Formula	Symmetry	Case	Method	Remark	Result	expt.
Ge$_{4}$Si$_{5}$C$_{3}$	P3m1	at 4 GPa	LDA	doubtful	DOS within ~0.4 eV of E$_{F}$ 0.129 states/eV per atom	-
MoW$_{2}$TaS$_{8}$	Pmm2	-	PBE	-	DOS within ~0.4 eV of E$_{F}$ 0.216 states/eV per atom	-
WSTe	Pm	-3% uniaxial strain along [010], other dimensions held	r2SCAN+D3(BJ)	-	DOS within ~0.4 eV of E$_{F}$ 0.256 states/eV per atom; strain energy E$_{s}$ 11.07 meV per atom; stress along the uniaxial loading direction (positive for tension) -5.301 GPa	-
In$_{8}$Ag$_{3}$Ni	C2	-0.5% uniaxial strain along [001]	PBE	doubtful	DOS within ~0.4 eV of E$_{F}$ 0.370 states/eV per atom	-
Ti$_{2}$WTaN$_{4}$	P3m1	+1.6% uniaxial strain along [0001]	PBEsol	-	DOS within ~0.4 eV of E$_{F}$ 0.401 states/eV per atom; strain energy E$_{s}$ 4.601 meV per atom; stress along the uniaxial loading direction (positive for tension) 9.917 GPa	-
TaNSe	P2$_{1}$/c	+1.6% uniaxial strain along [010]	LAK	-	DOS within ~0.4 eV of E$_{F}$ 0.088 states/eV per atom	-
NbTa$_{4}$HfC$_{6}$	P3m1	+1.2% uniaxial strain along [11-20]	PBEsol	-	DOS within ~0.4 eV of E$_{F}$ 0.304 states/eV per atom; strain energy E$_{s}$ 2.432 meV per atom; stress along the uniaxial loading direction (positive for tension) 5.841 GPa	-
PNbAs2I2	Imm2	-	PBEsol	doubtful: the average over energy may be far from the value at the Fermi level itself, and can even change the other way	DOS within ~0.4 eV of E$_{F}$ 0.429 states/eV per atom	-
Fe$_{4}$SrSb$_{12}$	Im$\bar{3}$	-	PBE	doubtful	DOS within ~0.4 eV of E$_{F}$ 0.524 states/eV per atom; spin polarisation near the Fermi level -63.78 %	-
W10GeSi5	Fmm2	+3.6% uniaxial strain along [010], other dimensions held	r2SCAN+rVV10	-	DOS within ~0.4 eV of E$_{F}$ 0.541 states/eV per atom	-
W2Mo2SeTe7	Pm	+1% biaxial strain in the (001) plane	PBE+D3(BJ)	-	DOS within ~0.4 eV of E$_{F}$ 0.333 states/eV per atom; strain energy E$_{s}$ 2.270 meV per atom; average in-plane stress (tensile positive) 1.480 GPa	-
VNb$_{4}$Ta$_{3}$N$_{8}$	Cm	+2.4% biaxial strain in the (001) plane, other dimensions held	r2SCAN	-	DOS within ~0.4 eV of E$_{F}$ 0.107 states/eV per atom; strain energy E$_{s}$ 29.91 meV per atom; average in-plane stress (tensile positive) 17.71 GPa	-
palladium(II) selenide	P4$_{2}$/m	-	SCAN	-	DOS within ~0.4 eV of E$_{F}$ 0.139 states/eV per atom	-
Al$_{10}$NbTa	P312	+0.75% biaxial strain in the (0001) plane	rev-vdW-DF2	doubtful	DOS within ~0.4 eV of E$_{F}$ 0.482 states/eV per atom	-
Nb$_{2}$CdSe$_{6}$	P4$_{2}$/mnm	on the lattice of ZnNb2Se6	PBEsol	-	DOS within ~0.4 eV of E$_{F}$ 0.463 states/eV per atom	-
NiCr2O4	Fd-3m	-2.25% uniaxial strain along [001]	LDA	-	DOS within ~0.4 eV of E$_{F}$ 0.602 states/eV per atom; spin polarisation near the Fermi level 85.38 %; highest spin moment of any atom 2.534 μ_B	unstrained NiCr2O4 (Fddd): ordered moment = 1.83 μB (for Ni, 2 K, neutron powder diffraction)